L12 Pt₃Zn(111) [Pm3̄m, cubic], 4.5 Å slab by r2SCAN (remark: doubtful: it includes the strain energy of another functional's geometry) → surface energy γ 1.6 J m⁻²
W₂MoN₃(112̄0) [P6̄m2, hexagonal], 4.3 Å slab by r2SCAN → density of states within about 0.2 eV of the Fermi energy 0.606 states/eV per atom
LiGaO₂(001) [P4₁2₁2, tetragonal], 8.0 Å slab by LDA → calculated band gap E_g 2.6 eV; vs experiment: bulk LiGaO2 (orthorhombic, Pna21): band gap = 5.6 eV
TiTaRu₂(110) [P4/mmm, tetragonal], 8.7 Å slab by PBEsol → surface energy γ 2.5 J m⁻²
D022 TaAl₃ by PBEsol → density of states within about 0.2 eV of the Fermi energy 0.157 states/eV per atom, avg. Fermi velocity v_F 3.499 10⁵ m/s
Ti₃Co₃Ge₂Si [P3, trigonal], Va_Ge[0] (next to 6 Co and 3 Ti), 27-atom host supercell by PW91 → density of states within about 0.4 eV of the Fermi energy 0.802 states/eV per atom
CrTaN₂ [Cm, monoclinic] by PBEsol (remark: not the ground state) → formation energy from the elements -0.6 eV/atom
Ba₂TaSnO₆ [P4/mmm, tetragonal] by MACE-MPA-0 (machine-learned potential) → K_0 99 GPa
ordered InSe₀.₇₅S₀.₂₅ [P3m1, trigonal], Va_S[0], pure-element reservoirs, 32-atom supercell by PBE+D4 (remark: doubtful: it includes the strain energy of another functional's geometry) → defect formation enthalpy ΔH_f 2.6 eV
Hf₄CN₃ [Cmmm, orthorhombic], Zr_Hf (next to 2 C and 4 N), 6.25% Zr-doped by rev-vdW-DF2 → density of states within about 0.4 eV of the Fermi energy 0.264 states/eV per atom
NiCu₃(010) [C2/m, monoclinic], 6.3 Å slab by PBEsol → surface energy γ 2.1 J m⁻²
In3GaO6 [R3] by PET-MAD-S 1.6+D3(BJ) (machine-learned potential) → energy of mixing ΔE_mix (reference states: Ga₂O₃ and In₂O₃, both in space group R3̄c) 18.82 meV atom⁻¹
CsBa₂ [P6₃/mmc, hexagonal] by PBEsol → density of states within about 0.4 eV of the Fermi energy 1.013 states/eV per atom
Li5TaO5 [C2/m], F substituting for O (site 2 of 3), 20% F by r2SCAN → maximum site-projected spin moment 0.408 μ_B
L12 Cu₃Au, Va_Au[0], supercell of 32 atoms, under gold-rich conditions by rev-vdW-DF2 (remark: doubtful: it includes the strain energy of another functional's geometry) → defect formation enthalpy ΔH_f 1.3 eV
ordered Zr₀.₂₅Ti₀.₇₅B₂ [P6/mmm, hexagonal] by PET-OMat-S (machine-learned potential) → formation energy from the elements -1.0 eV/atom
ordered TaAs₀.₅P₀.₅(112̄0) [P6̄m2, hexagonal], 6.6 Å slab by PET-MAD-S 1.6 (machine-learned potential) → surface energy γ 2.3 J m⁻²
ordered Ge₀.₅Sn₀.₅C [R3m, rhombohedral] by PBE → lattice parameter along the a axis 3.423 angstrom, lattice parameter c 17.52 angstrom, ρ_calc 6.035 g/cm³, ⟨d_NN⟩ 1.842 angstrom, minimum interatomic distance 1.547 angstrom
Bi₃AlO₆ [R3, rhombohedral], Sn_Bi (site 3 of 3), substituted fraction x = 1/9 by PBE → net spin magnetisation per cell 0.998 μ_B, maximum site-projected spin moment 0.274 μ_B
VO₂(R), (100) facet, 6.9 Å slab by PBEsol (remark: doubtful) → density of states within about 0.2 eV of the Fermi energy 0.874 states/eV per atom
GaAl5AsP5 [Pmm2] by PET-OMAD-S (machine-learned potential) → volume 21 Å³ per atom
ordered AlSe₀.₅S₀.₅ [P6̄m2, hexagonal], N_S, substituted fraction x = 1/8 by PBE+D3(BJ) → lattice parameter along the a axis 3.619 angstrom, lattice parameter c 15.56 angstrom, average of the 3 shortest interatomic distances from the doping site 1.879 angstrom, volumetric strain based on volume per atom -3.707 %
Pd2Si [P31m], neutral Si vacancy (site 1 of 2), 27-atom cell, Pd-rich by LDA (remark: doubtful: it includes the strain energy of another functional's geometry) → defect formation enthalpy ΔH_f 1.1 eV
TaNO [C2/m], (001) surface, 12.8 Å film by PBEsol → calculated minimum vertical band gap 1.790 eV; vs experiment: bulk TaNO (C2/m): smallest direct gap = 2.59 eV (powder, optical)